DFT results

1. RhTeCl (P-3m1): r2SCAN+rVV10 volume 23 Å³ per atom
2. TiP2 (I4/mcm): r2SCAN volume 15 Å³ per atom
3. CdSrSiS4 (Ama2): r2SCAN volume 24 Å³ per atom
4. SrIr2 (Fd-3m): r2SCAN volume 19 Å³ per atom
5. O3-ScNaO2 (R-3m): r2SCAN volume 12 Å³ per atom [lab value: volume = 11.77 Å³/atom (diffraction)]
6. NiLuAs (F-43m): r2SCAN volume 18 Å³ per atom
7. Pt6NbTi (P4/mmm), no spin: r2SCAN volume 15 Å³ per atom
8. BeCaSi (P6_3/mmc): PBE volume 19 Å³ per atom